We ran r2SCAN linear response, Monte Carlo on LaBi3Fe4O12 (Pm) (transition: Néel) and found that its Néel temperature from linear-response theory is 610 K.

We ran r2SCAN linear response, Monte Carlo on Li2SrOs2O7 (I4/mmm) and found that its Néel temperature from linear-response theory is 581 K.

We ran r2SCAN linear response, Monte Carlo on LaAcNi2O5 (P4/mmm) and found that its Néel temperature from linear-response theory is 351 K.

When BaFe2O4 (Cmc2_1) is calculated with r2SCAN linear response, Monte Carlo, the Néel temperature from linear-response theory is 909 K. Experimentally, BaFe2O4 (Cmc21) has a Néel temperature of 880 K (orthorhombic).

We ran r2SCAN linear response, Monte Carlo on BaFe2PdO5 (Pmma) (transition: Néel) and found that its Néel temperature from linear-response theory is 445 K.

We ran r2SCAN linear response, Monte Carlo on KPdF3 (I4/mcm) and found that its Néel temperature from linear-response theory is 722 K.

We ran r2SCAN linear response, Monte Carlo on SrOs2O6 (P-31m) and found that its Néel temperature from linear-response theory is 363 K.

When MoF3 (Pm-3m) is calculated with r2SCAN linear response, Monte Carlo, the Néel temperature from linear-response theory is 409 K. In experiments on MoF3 (R-3c), the Néel temperature is 185 K.